We ran mBEEF on zinc-blende SiGe (+2.25% uniaxial strain along [110]) and found that its atomic volume is 21.3 Å3/atom. We ran SevenNet-0 (machine-learned potential) on TaSi (Pnma) (-0.5% uniaxial strain along [001]) and found that its atomic volume is 15.3 Å3/atom. We ran MACE-MPA-0 (machine-learned potential) on Ca₄AsSbO (I4mm) and found that its atomic volume is 25.0 Å3/atom. When InN (-3% biaxial strain in the (10-10) plane) is calculated with PBEsol, the atomic volume is 15.0 Å3/atom. Experiment gives unstrained InN (P63mc) a volume of 15.39 Å³/atom (diffraction). We ran GFN1-xTB (tight binding) on GaAlP₂ (P2/m) and found that its atomic volume is 23.0 Å3/atom. We ran PET-OMat-S (machine-learned potential) on Fe₆Co₄NiPd (C2/m) and found that its atomic volume is 11.9 Å3/atom. When MoZnInF₆ (P312) is calculated with PET-OMat-S (machine-learned potential), the atomic volume is 18.0 Å3/atom. When CsK₂Au₃Br₆ (C2/m) is calculated with r2SCAN+SOC, the atomic volume is 48.2 Å3/atom. We ran LAK on rutile IrO₂ (-3% uniaxial strain along [001]) and found that its atomic volume is 10.9 Å3/atom. Measurements on unstrained IrO2 (P42/mnm) find a volume of 10.68 Å³/atom (diffraction). We ran r2SCAN+SOC on GaAl₃P₃Sb (Cm) and found that its atomic volume is 22.5 Å3/atom. When Zr₂AgGa (P4/mmm) is calculated with r2SCAN+SOC, the atomic volume is 19.1 Å3/atom. When Cs₅RbAu₂Br₄ (C2) is calculated with r2SCAN, the atomic volume is 47.5 Å3/atom.